Calculated properties

The (0001) surface plane of NiMoO4 (#148) was studied in r2SCAN+U+rVV10, where its semilocal IP equals 8.84 eV and its E_vac − E_CBM (semilocal DFT) equals 5.65 eV.

Within r2SCAN+rVV10, the (11-20) surface plane of RaBON (#161) is found to have a semilocal IP of 2.04 eV and an E_vac − E_CBM (semilocal DFT) of -0.57 eV.

The (010) surface plane of CsTbMgTe3 (#63) (atoms: as cut, against: Si) was studied in r2SCAN+rVV10 (remark: 4f levels left out), where its semilocal IP equals 2.54 eV, its E_vac − E_CBM (semilocal DFT) equals 0.56 eV, its conduction-band offset ΔE_c from silicon (semilocal DFT) equals 4.01 eV, its hole injection barrier from silicon without a hybrid functional equals -2.77 eV and its limiting carrier injection barrier from silicon without a hybrid functional equals -2.77 eV.

Within r2SCAN+rVV10, the (010) surface plane of Cs2AlAsS (#55) (remark: about 0.7 eV less on a face of like energy) is found to have a semilocal IP of 2.04 eV and an E_vac − E_CBM (semilocal DFT) of 0.00 eV.

Within DFT-r2SCAN, the (010) surface plane of LaTaO4 (#15) (against: SiC) is found to have a semilocal IP of 7.15 eV and an E_vac − E_CBM (semilocal DFT) of 2.52 eV.

Within r2SCAN+rVV10, the (0001) surface plane of anti-CdCl2-type Cs2O is found to have a semilocal IP of 1.69 eV and an E_vac − E_CBM (semilocal DFT) of 0.11 eV. In experiments on Cs2O (R-3m), the electron affinity is 0.6 eV.

The (0001) surface plane of W6Mo3Se26S16 (#143) was studied in r2SCAN+rVV10, where its semilocal IP equals 5.44 eV and its E_vac − E_CBM (semilocal DFT) equals 4.07 eV.

Within r2SCAN+rVV10, the (010) surface plane of Cs2GeAs2 (#72) (remark: about 0.5 eV less on a face of like energy) is found to have a semilocal IP of 2.43 eV and an E_vac − E_CBM (semilocal DFT) of 1.33 eV.

Within r2SCAN+rVV10, the (001) surface plane of Cs2SiAsP (#12) (remark: about 0.6 eV less on a face of like energy) is found to have a semilocal IP of 2.05 eV and an E_vac − E_CBM (semilocal DFT) of 0.56 eV.

The (01-15) surface plane of palmierite-type Sr3V2O8 was studied in DFT-r2SCAN (remark: about 2.6 eV less on a face of like energy; the crystal distorts in a learned potential), where its semilocal IP equals 6.80 eV and its E_vac − E_CBM (semilocal DFT) equals 2.70 eV.

The (001) surface of TlRe2O8 (P-1) was studied in r2SCAN+rVV10, where its semilocal IP equals 8.69 eV and its E_vac − E_CBM (semilocal DFT) equals 6.19 eV.

Within r2SCAN+rVV10, the (100) surface of Cs2CaLu4Te8 (Pmma) is found to have a semilocal IP of 1.16 eV and an E_vac − E_CBM (semilocal DFT) of -0.13 eV.

The (001) surface plane of KNaAl2Te2S2 (#15) (atoms: as cut) was studied in r2SCAN+rVV10, where its semilocal IP equals 5.23 eV and its E_vac − E_CBM (semilocal DFT) equals 2.71 eV.

Within r2SCAN+rVV10, the (001) surface plane of Sr2AlSi2O6N (#113) is found to have a semilocal IP of 2.46 eV and an E_vac − E_CBM (semilocal DFT) of -2.05 eV.

Within r2SCAN+rVV10, the (0001) surface of Cd3S2Cl2 (R-3m) is found to have a semilocal IP of 6.98 eV and an E_vac − E_CBM (semilocal DFT) of 5.25 eV.

Within DFT-r2SCAN, the (10-14) surface plane of KDyO2 (#166) (remark: 4f levels left out) is found to have a semilocal IP of 4.35 eV and an E_vac − E_CBM (semilocal DFT) of -0.14 eV.

The (110) surface plane of Zn2SiO4 phase II was studied in r2SCAN+rVV10 (remark: about 1.3 eV less on a face of like energy), where its semilocal IP equals 8.12 eV and its E_vac − E_CBM (semilocal DFT) equals 4.74 eV.

Within DFT-r2SCAN, the (100) surface plane of Al2S3 (#12) is found to have a semilocal IP of 6.41 eV and an E_vac − E_CBM (semilocal DFT) of 4.28 eV.

The (10-10) surface plane of wurtzite MgTe (atoms: as cut, against: CdTe) was studied in r2SCAN+rVV10, where its semilocal IP equals 5.25 eV and its E_vac − E_CBM (semilocal DFT) equals 2.12 eV.

The (0001) surface plane of Ga2O3 (#166) was studied in r2SCAN+rVV10 (remark: the crystal distorts in a learned potential), where its semilocal IP equals 8.37 eV and its E_vac − E_CBM (semilocal DFT) equals 5.23 eV. As measured, Ga2O3 (C2/m) has an electron affinity of 4 eV.

Within r2SCAN+rVV10, the (0001) surface plane of GaSn4I6Br3Cl4 (#147) is found to have a semilocal IP of 7.81 eV and an E_vac − E_CBM (semilocal DFT) of 5.83 eV.

The (0001) surface of MnHfMoO7 (P-3) was studied in r2SCAN+U+rVV10, where its semilocal IP equals 9.30 eV and its E_vac − E_CBM (semilocal DFT) equals 6.77 eV.

Within r2SCAN+rVV10, the (0001) surface plane of MoTe2 (#194) (against: TiO2) is found to have a semilocal IP of 4.70 eV and an E_vac − E_CBM (semilocal DFT) of 4.08 eV. Experimentally, it has an ionisation energy of 4.9 eV ((0001) face, photoemission). Experimentally, MoTe2 (P63/mmc) has an electron affinity of 4.14 eV (film, 5.6 nm, UPS valence edge combined with the Tauc gap).

Within r2SCAN+rVV10, the (100) surface plane of ordered Mg0.5Zn0.5As (#29) (against: TiO2) (remark: about 0.6 eV more on a face of like energy) is found to have a semilocal IP of 4.51 eV and an E_vac − E_CBM (semilocal DFT) of 3.81 eV.

The (001) surface plane of Sr2BiInO6 (#14) (against: water) was studied in r2SCAN+rVV10 (remark: from the mean of two faces 1.6 eV apart; about 1.5 eV more on a face of like energy), where its semilocal IP equals 5.51 eV and its E_vac − E_CBM (semilocal DFT) equals 3.96 eV.

The (001) surface plane of RaTiN2 (#129) was studied in r2SCAN+rVV10, where its semilocal IP equals 1.22 eV and its E_vac − E_CBM (semilocal DFT) equals 0.46 eV.

Within r2SCAN+rVV10, the (001) surface plane of RbAgTe (#129) is found to have a semilocal IP of 2.18 eV and an E_vac − E_CBM (semilocal DFT) of 0.85 eV.

The (010) surface plane of HgZn6Ga2S9Cl2 (#44) was studied in r2SCAN+rVV10, where its semilocal IP equals 7.40 eV and its E_vac − E_CBM (semilocal DFT) equals 5.43 eV.

Within r2SCAN+rVV10, the (2-1-16) surface plane of TlGaF6 (#148) (remark: about 0.7 eV more on a face of like energy) is found to have a semilocal IP of 10.10 eV and an E_vac − E_CBM (semilocal DFT) of 6.49 eV.

The (010) surface plane of Li2SnTeO6 (#34) was studied in r2SCAN+rVV10, where its semilocal IP equals 8.21 eV and its E_vac − E_CBM (semilocal DFT) equals 5.09 eV.

The (112) surface plane of ordered Cs0.5K0.5Si (#142) was studied in r2SCAN+rVV10 (remark: about 0.5 eV more on a face of like energy), where its semilocal IP equals 2.36 eV and its E_vac − E_CBM (semilocal DFT) equals 0.85 eV.

Within r2SCAN+U+rVV10, the (0001) surface plane of Ni4Re2O11 (#150) is found to have a semilocal IP of 6.72 eV and an E_vac − E_CBM (semilocal DFT) of 4.98 eV.